## ZnMoO4 (P-1)
B3LYP results
lattice constant a: 7.058 Å
lattice constant b: 8.512 Å
lattice constant c: 10.043 Å
cell angle α: 99.52 degrees
cell angle β: 106.03 degrees
cell angle γ: 102.28 degrees

## CuP2 (P21/c)
r²SCAN+D4 results
lattice constant a: 5.747 Å
lattice constant b: 4.769 Å
lattice constant c: 7.470 Å
cell angle β: 112.64 degrees
measured: a = 5.8, b = 4.806, c = 7.526 Å (X-ray diffraction, on the paper's own axes)

## γ-InSe (R3m)
optB86b-vdW results
lattice constant a: 4.046 Å
lattice constant c: 25.135 Å
measured: a = 4 Å (rhombohedral, X-ray diffraction)

## Zn2SiO4 (R-3)
BLYP results
lattice constant a: 14.232 Å
lattice constant c: 9.485 Å
measured: a = 13.94, c = 9.31 Å (willemite)

## foordite Nb2SnO6
r2SCAN results
lattice constant a: 17.175 Å
lattice constant b: 4.894 Å
lattice constant c: 5.587 Å
cell angle β: 91.39 degrees
measured: Nb2SnO6 (C2/c): a = 17.12 Å (film, 20 nm, X-ray diffraction, on the paper's own axes)

## monoclinic NbInO4
optB88-vdW results
lattice constant a: 4.878 Å
lattice constant b: 5.845 Å
lattice constant c: 5.190 Å
cell angle β: 91.03 degrees
measured: a = 4.843, b = 5.771, c = 5.149 Å (powder X-ray diffraction at ambient conditions, on the paper's own axes)

## Ti2Sm2O5S2 (I4/mmm)
r²SCAN+D4 results
lattice constant a: 3.808 Å
lattice constant c: 23.065 Å
measured: a = 3.819, c = 22.964 Å (diffraction)

## WOCl4 (I4)
revTPSS results
remark: it relaxed far from the starting structure
lattice constant a: 10.530 Å
lattice constant c: 3.945 Å
measured: a = 8.48, c = 3.995 Å (crystal structure determination)

## rock-salt BaO (Fm-3m)
MS2 results
lattice constant a: 5.528 Å
measured: a = 5.52 Å (sodium chloride structure, 298 K)

## CaRbF3 (Pm-3m)
BEEF-vdW results
lattice constant a: 4.562 Å
measured: a = 4.452 Å (cubic perovskite, X-ray powder diffraction)

## SnGeS3 (P21/c)
HSE06 results
lattice constant a: 7.928 Å
lattice constant b: 10.806 Å
lattice constant c: 6.852 Å
cell angle β: 105.58 degrees
measured: b = 10.22, c = 6.873 Å (on the paper's own axes)

## cubic Ag3PO4
BEEF-vdW results
lattice constant a: 6.162 Å
measured: a = 6.004 Å (diffraction structure determination)

## B2 CoTi (Pm-3m)
LDA results
lattice constant a: 2.901 Å
measured: a = 2.986 Å (CsCl type)

## Cu2CsI3 (Cmcm)
r2SCAN results
lattice constant a: 10.140 Å
lattice constant b: 13.411 Å
lattice constant c: 6.307 Å
measured: a = 10.548, b = 13.172, c = 6.097 Å (diffraction, on the paper's own axes)

## B2 TiNi (Pm-3m)
optB88-vdW results
lattice constant a: 3.000 Å
measured: a = 3.013 Å (CsCl type (B2))

## gamma′-Fe4N (Pm-3m)
BEEF-vdW results
lattice constant a: 3.816 Å
measured: a = 3.795 Å (antiperovskite, bulk)